Calculations on Y substituting for Sc in ScZr4N4 (I4/m) (1 in 4) with r²SCAN yield a lattice parameter a of 7.307 angstrom, a lattice constant c of 4.571 angstrom, an average distance from the impurity site to the 4 nearest atoms of 2.384 angstrom and a volumetric strain based on volume per atom of 1.157 %.

With r²SCAN, we obtain for CaPt3Ga2 (P6/mmm, hexagonal) a lattice parameter a of 5.587 angstrom, a lattice constant c of 3.946 angstrom, a ρ of 11.91 g cm⁻³, an average distance from each atom to its closest neighbor of 2.661 angstrom and a mean Ca–neighbor distance (18 nearest neighbors) of 3.355 angstrom.

Calculations on In5Ga3As3Sb5 (Cm, monoclinic) with r²SCAN yield a lattice parameter a of 28.97 angstrom, a b-axis lattice constant of 4.402 angstrom and a lattice constant c of 7.632 angstrom.

Calculations on substitutional Co on the Si site (CoSi) (next to 3 Ge and 1 Sn) in Si2GeSn (R-3m, rhombohedral) (1 in 16) with r²SCAN yield a lattice parameter a of 4.075 angstrom, a lattice constant c of 39.99 angstrom, an average distance from the impurity site to the 4 nearest atoms of 2.353 angstrom and a volumetric strain based on volume per atom of -1.296 %.

With r²SCAN, we obtain for substitutional S on the P site (SP) in chromium phosphide (P-6m2, hexagonal) (5.56% S) a lattice parameter a of 3.071 angstrom, a lattice constant c of 2.972 angstrom, an average distance from the impurity site to the 6 nearest atoms of 2.305 angstrom and a volumetric strain based on volume per atom of 0.094 %.

Calculations on substitutional Pb on the Al site (PbAl) (site 1 of 3) in Hf2CoAl8 (Cmmm, orthorhombic) (1 in 24) with r²SCAN yield a lattice parameter a of 5.794 angstrom, a b-axis lattice constant of 5.806 angstrom, a lattice constant c of 10.77 angstrom, an average distance from the impurity site to the 12 nearest atoms of 2.971 angstrom and a volumetric strain based on volume per atom of 2.183 %.

With r2SCAN+rVV10, we obtain for substitutional Bi on the Te site (BiTe) (next to 3 Mo) in WMo3S2Te6 (Imm2, orthorhombic) (1 in 12) a lattice parameter a of 3.448 angstrom, a b-axis lattice constant of 28.06 angstrom, a lattice constant c of 5.956 angstrom, an average distance from the impurity site to the 3 nearest atoms of 2.853 angstrom and a volumetric strain based on volume per atom of -0.072 %.

With r²SCAN, we obtain for PtPd8 (I4/mmm, tetragonal) a lattice parameter a of 8.289 angstrom, a lattice constant c of 3.917 angstrom, a ρ of 12.92 g cm⁻³, an average distance from each atom to its closest neighbor of 2.761 angstrom and a shortest interatomic distance of 2.760 angstrom.

Calculations on Ag2TeS (Cmc21, orthorhombic) with GGA-PBEsol yield a lattice parameter a of 4.436 angstrom, a b-axis lattice constant of 10.34 angstrom, a lattice constant c of 8.237 angstrom, a ρ of 6.602 g cm⁻³, an average distance from each atom to its closest neighbor of 2.524 angstrom and a shortest interatomic distance of 2.504 angstrom.

With GGA-PBEsol, we obtain for ScCo2Zn (Cmcm, orthorhombic) a lattice parameter a of 5.694 angstrom, a b-axis lattice constant of 8.430 angstrom, a lattice constant c of 4.241 angstrom, a ρ of 7.448 g cm⁻³, an average distance from each atom to its closest neighbor of 2.503 angstrom and a mean Zn–neighbor distance (12 nearest neighbors) of 2.631 angstrom.

Calculations on substitutional Br on the O site (BrO) (next to 1 Sn) in K2NiF4-type barium orthostannate (1 in 20) with r²SCAN yield a lattice parameter a of 4.197 angstrom, a lattice constant c of 13.80 angstrom, a mean nearest-neighbor distance d_NN of the dopant site of 2.806 angstrom and a volumetric strain based on volume per atom of 5.620 %.

Calculations on substitutional O on the N site (ON) (next to 4 Nb, 1 Ti and 1 Zr) in Zr2TiNbN4 (P4mm, tetragonal) (1 in 16) with r²SCAN yield a lattice parameter a of 3.167 angstrom, a lattice constant c of 8.935 angstrom, an average distance from the impurity site to the 6 nearest atoms of 2.313 angstrom and a volumetric strain based on volume per atom of 0.223 %.

Calculations on substitutional Sn on the In site (SnIn) (site 1 of 7) in In7N2PAs4 (Imm2, orthorhombic) (14.3% Sn) with r²SCAN yield a lattice parameter a of 4.059 angstrom, a b-axis lattice constant of 4.161 angstrom, a lattice constant c of 39.77 angstrom, an average distance from the impurity site to the 2 nearest atoms of 2.248 angstrom and a volumetric strain based on volume per atom of 0.895 %.

With r²SCAN, we obtain for Ba5Ga5Sn (P-6m2) a lattice parameter a of 5.997 angstrom and a lattice constant c of 11.00 angstrom. Experiment gives it a = 5.995, c = 10.86 Å (diffraction).

With r²SCAN, we obtain for substitutional Fe on the Ni site (FeNi) in Zr2NiGe2 (C2/m, monoclinic) (1 in 6) a lattice parameter a of 9.894 angstrom, a b-axis lattice constant of 3.954 angstrom, a lattice constant c of 9.710 angstrom, an average distance from the impurity site to the 4 nearest atoms of 2.401 angstrom and a volumetric strain based on volume per atom of 0.080 %.

With r²SCAN, we obtain for substitutional Rb on the Ba site (RbBa) in barium yttrium oxide (Fd-3m, cubic) (1 in 8) a lattice parameter a of 9.968 angstrom, an average distance from the impurity site to the 4 nearest atoms of 2.606 angstrom and a volumetric strain based on volume per atom of 0.344 %.

With r²SCAN, we obtain for CdHg2Te3 (Pmm2, orthorhombic) a lattice parameter a of 4.648 angstrom, a b-axis lattice constant of 13.95 angstrom and a lattice constant c of 6.556 angstrom.

With r²SCAN, we obtain for substitutional Sn on the Ge site (SnGe) (site 8 of 8) in Ge8SSe2Te5 (Pm, monoclinic) (1 in 16) a lattice parameter a of 9.997 angstrom, a b-axis lattice constant of 4.083 angstrom, a lattice constant c of 11.32 angstrom, an average distance from the impurity site to the 6 nearest atoms of 3.090 angstrom and a volumetric strain based on volume per atom of 1.735 %.

With r²SCAN, we obtain for Zr4AlC2Sb (P-6m2) a lattice parameter a of 3.376 angstrom and a lattice constant c of 14.33 angstrom.

With r²SCAN, we obtain for substitutional Sb on the Al site (SbAl) in A15 triniobium aluminide (1 in 8) a lattice parameter a of 5.198 angstrom, an average distance from the impurity site to the 12 nearest atoms of 2.956 angstrom and a volumetric strain based on volume per atom of 0.863 %.

With GGA-PBEsol, we obtain for substitutional Ag on the Ni site (AgNi) (site 3 of 5) in HfNi12Al3 (P4/mmm, tetragonal) (2.08% Ag) a lattice parameter a of 3.593 angstrom, a lattice constant c of 14.12 angstrom, an average distance from the impurity site to the 12 nearest atoms of 2.577 angstrom and a volumetric strain based on volume per atom of 0.916 %.

Calculations on substitutional In on the Au site (InAu) in Ba2AuAg3Sn4 (P-4m2, tetragonal) (1 in 4) with r²SCAN yield a lattice parameter a of 4.805 angstrom, a lattice constant c of 11.66 angstrom, an average distance from the impurity site to the 4 nearest atoms of 2.932 angstrom and a volumetric strain based on volume per atom of 0.548 %.

Calculations on Sc4TiN5 (I4/mmm, tetragonal) with r²SCAN yield a lattice parameter a of 3.143 angstrom, a lattice constant c of 22.16 angstrom, a ρ of 4.517 g cm⁻³, an average distance from each atom to its closest neighbor of 2.172 angstrom and a shortest interatomic distance of 2.111 angstrom.

With r²SCAN, we obtain for Re substituting for Mo in MoPt2Cu (P4/mmm) (1 in 8) a lattice parameter a of 2.762 angstrom, a lattice constant c of 7.478 angstrom, an average distance from the impurity site to the 12 nearest atoms of 2.737 angstrom and a volumetric strain based on volume per atom of -0.178 %.